Simulation summary

Na3Ba3AsSb2 [P-62m], (10-10) surface, 7.2 Å film / BEEF-vdW / electron affinity χ: 2.93 eV
BaNiGe [#64] / r2SCAN+rVV10 / volume per atom: 24.7 Å³ per atom; vs measured: BaNiGe (Pnma): volume = 25.03 Å³/atom (293 K, diffraction)
cubic Laves phase LaRh₂, rhodium-site silver (AgRh), 1 of 16 replaced / DFT-r2SCAN / cell parameter a: 7.678 Å / doped-site bond distance d_avg, averaged over the 6 nearest neighbours: 2.738 Å / ΔV/V (per-atom volumes): 1.040 %
(110)-oriented HfTaC₂ surface [#129], 6.8 Å thin film / DFT-PBEsol / E_surf: 1.79 J m⁻²
Pb₂Ti₃O₈ [#12] / MACE-MPA-0 (machine-learned potential) / volume per atom: 14.1 Å³ per atom
Pt6PbAl [P4/mmm] / DFT-r2SCAN / theoretical bandgap: 0.00 eV
VMo4Sn [Cmmm] / AM05 (remark: doubtful: it includes the strain energy of another functional's geometry) / ΔE_f: 0.09 eV per atom
ZrPd₂Au [#139] / DFT-PBEsol (remark: without LO-TO splitting) / highest-frequency Γ mode without LO–TO splitting: 182 cm⁻¹
(101̄1)-oriented PbHfO₃ surface [#148], 13.9 Å thin film / DFT-PBEsol / electron affinity χ: 2.75 eV
(010)-oriented Ba₂ThCu₂S₅ surface [#12], 6.1 Å thin film / DFT-r2SCAN / electron affinity χ: 3.01 eV
(001)-oriented CaRhSn₂ surface [#63], 3.7 Å thin film / DFT (LDA) (remark: doubtful: it includes the strain energy of another functional's geometry) / E_surf: 1.33 J m⁻²
Ba3Ru2BiO9 [P-3m1], N substituting for O (next to 1 Ru), 1 in 18 / OFR2 (remark: doubtful: it includes the strain energy of another functional's geometry) / substitution energy E_sub: 3.35 eV
SrW2O6 [C2/m], (010) surface, 17.6 Å film / v2-sregTM / ionisation energy: 6.04 eV
MoCo₃ [#59] / HSE12 / electronic density of states near the Fermi level (within about 0.2 eV): 0.186 states/eV per atom / spin polarization near the Fermi level: -2.55 % / max. atomic spin moment m_s: 2.054 Bohr magnetons
Zn₂Si₂PAs₃ [#5], phosphorus-site tellurium (TeP), 1 of 4 replaced / DFT-PBEsol / theoretical largest energy gap near the Fermi level: 0.947 eV / theoretical HOMO-LUMO energy gap ΔE_HL: 0.000 eV
SnPt₂S₄Se₂ [#156], neutral sulfur-site vacancy (VS) (site 2 of 4), 36-atom host supercell, chemical potentials taken from the elemental phases / r2SCAN+rVV10 (remark: doubtful: it includes the strain energy of another functional's geometry) / formation enthalpy: 2.16 eV
Co3Si [P63/mmc], Cr substituting for Co, 1 in 18 / DFT-r2SCAN (remark: doubtful: the cells may be in different spin or electronic states, so their differences needn't come from the stated change) / cell parameter a: 4.935 Å / c: 4.065 Å / doped-site bond distance d_avg, averaged over the 12 nearest neighbours: 2.498 Å / ΔV/V (per-atom volumes): 5.518 %
tetragonal SrTiO₃, titanium-site arsenic (AsTi), 1 of 8 replaced / DFT-PBEsol / substitution energy E_sub: 6.56 eV
FePdNi6 [P-6m2], neutral Fe-on-Ni antisite (site 1 of 2), 24-atom cell, from the pure elements / BEEF-vdW (remark: doubtful: it includes the strain energy of another functional's geometry) / formation enthalpy: -0.14 eV
(100)-oriented V₂MoB₄ surface [#71], 7.5 Å thin film / DFT-HSE06 / work function φ: 4.66 eV
La₃Rh₂PtSn₃ [#157], neutral tin-site vacancy (VSn), cell size N_atoms = 27 / BEEF-vdW / electronic density of states near the Fermi level (within about 0.4 eV): 0.586 states/eV per atom
PdRuF₆ [#148], ruthenium-site chromium (CrRu), 1 of 4 replaced / DFT (LDA) / electronic density of states near the Fermi level (within about 0.4 eV): 0.665 states/eV per atom / spin polarization near the Fermi level: -12.40 % / total spin magnetic moment of the cell: 2.049 Bohr magnetons / max. atomic spin moment m_s: 2.021 Bohr magnetons
Ta₂WMo [#216], neutral molybdenum-site vacancy (VMo), 32-atom host supercell, chemical potentials taken from the elemental phases / MS1 / formation enthalpy: 4.56 eV
IrPtSi [#216], neutral platinum-site vacancy (VPt), 48-atom host supercell, chemical potentials taken from the elemental phases / SCAN+rVV10 (remark: doubtful) / formation enthalpy: 3.43 eV